Simulation summary

| compound | space group | lab value | theory | remark | calculated band-gap energy [eV] |
|---|---|---|---|---|---|
| Tl2CuVSe4 | C2 | - | DD-r2SCANH with spin-orbit coupling | - | 1.5 |
| YMg15ScSi7O32 | Cm, monoclinic | - | r2SCAN0 | - | 7.6 |
| Ca3GeSi2O9 | P-1, triclinic | - | DFT (r2SCAN) | - | 5.1 |
| CaDy2Se4 | P2/m, monoclinic | - | hybrid DFT (HSE06) | 4f levels left out | 1.9 |
| Mg4Se3S | P-43m | - | DD-r2SCANH with spin-orbit coupling | - | 4.6 |
| Na2ScSbSe4 | R-3m | - | DD-RSH-CAM with spin-orbit coupling | - | 1.5 |
| Zn3Be13O16 | I-43m, cubic | - | hybrid DFT (HSE06) | - | 6.8 |
| TiPtGa | P63/mmc, hexagonal | - | DFT (r2SCAN) | - | 0.0 |
| PN2H | P212121, orthorhombic | - | hybrid DFT (HSE06) | - | 6.3 |
| KLiY2Ge2S6 | P21/m, monoclinic | - | DFT-PBEsol | - | 1.0 |
| NdBN2 | R-3c, rhombohedral | - | DFT (r2SCAN) | 4f levels left out | 2.5 |
| Ba3SiO | R-3c, rhombohedral | Ba3SiO (orthorhombic inverse perovskite, Pnma): band gap 0.62 eV (ceramic, 300 K, diffuse reflectance) | hybrid DFT (HSE06) | - | 0.4 |
| CdIn2Te4 | P-42m, tetragonal | CdIn2Te4 (I-4): band gap 1.27 eV (optical absorption) | hybrid DFT (HSE06) | - | 1.5 |
| ScHfCuAl3 | P-3m1, trigonal | - | DFT (r2SCAN) | - | 0.0 |
| Li6Zn4Si3O13 | P63, hexagonal | - | hybrid DFT (HSE06) | - | 5.2 |
| Cd3BeO4 | Pmn21 | - | G0W0 with spin-orbit coupling | - | 2.0 |